Simulation summary

CrSSe in P3m1, ε$_{biax}$ = -4.5% in the (0001) plane | rev-vdW-DF2 | V/N 17.7 Å^3/atom
Mg$_3$O$_4$Zn in Pm$\bar{3}$m | WC | V/N 9.5 Å^3/atom
AlCuRu in F$\bar{4}$3m, ε$_{biax}$ = +3% in the (111) plane | DFT (PBE) | V/N 15.4 Å^3/atom
sphalerite-type cadmium telluride | Stillinger-Weber (force field) | V/N 34.0 Å^3/atom; vs experiment: volume 34.01 Å³/atom (diffraction)
MgZn4O5 in I-4m2, +2% biaxial strain in the (110) plane | DFT (PBEsol) | V/N 11.9 Å^3/atom
L12 In$_3$Sc | DFT (r2SCAN) | V/N 22.7 Å^3/atom; vs experiment: volume 22.18 Å³/atom (diffraction)
AlC$_2$GaZr$_4$ in P$\bar{6}$m2 | DFT (PBE) | V/N 17.3 Å^3/atom
MoO$_4$W in Cmmm | DFT (r2SCAN) | V/N 11.0 Å^3/atom
orthorhombic ZnGeN2 in Pna21, -2% biaxial strain in the (001) plane | DFT (PBE) | V/N 11.4 Å^3/atom; vs experiment: unstrained ZnGeN2 (Pna21): volume 11.40 Å³/atom (diffraction)
AlAs$_5$Ga$_4$ in I$\bar{4}$ | DFT (PBEsol) | V/N 22.8 Å^3/atom
Cu$_4$GaIn$_3$O$_8$ in P2/m, +2% uniaxial strain parallel to [100] | PET-OMAD-S (machine-learned potential) | V/N 13.1 Å^3/atom
Al$_4$As$_2$NP in R3m | DFT (PBE) | V/N 19.4 Å^3/atom
Hf2ZrTi2N5 in R-3m | DFT (PBE) | V/N 11.0 Å^3/atom
Si3Ge2Sn in P3m1, +2% uniaxial strain along [1-100] | GFN1-xTB (tight binding) | V/N 24.3 Å^3/atom
Al$_3$As$_2$In$_2$P$_3$ in R3m | DFT (PBEsol) | V/N 23.3 Å^3/atom
Ba$_2$CoHgO$_4$ in P4/mmm | DFT (PBEsol) | V/N 17.5 Å^3/atom
Al2PAs in R3m | DFT (r2SCAN) | V/N 21.7 Å^3/atom
Co$_2$NiRuSi$_8$ in Cm, at 8 GPa | PET-OMAD-S (machine-learned potential) | V/N 12.6 Å^3/atom
sodium germanate (Na$_2$GeO$_3$) in Cmc2$_1$ | DFT (PBEsol) | V/N 13.9 Å^3/atom; vs experiment: volume 13.78 Å³/atom (diffraction)
carbon (C) in Fd$\bar{3}$m | DFT-LDA | V/N 5.5 Å^3/atom; vs experiment: volume 5.67 Å³/atom (diffraction)
CdHgSeTe in P222$_1$ | Stillinger-Weber (force field) | V/N 30.8 Å^3/atom
C$_4$GeSi$_4$Sn in Imm2 | DFT (PBE) | V/N 13.1 Å^3/atom
BiFeTe$_2$Zr$_2$ in P$\bar{4}$m2, ε$_{biax}$ = -3% in the (001) plane | DFT (PBEsol) | V/N 21.5 Å^3/atom
Ba$_2$CaO$_9$Ti$_3$ in Amm2 | DFT (PBE) | V/N 12.9 Å^3/atom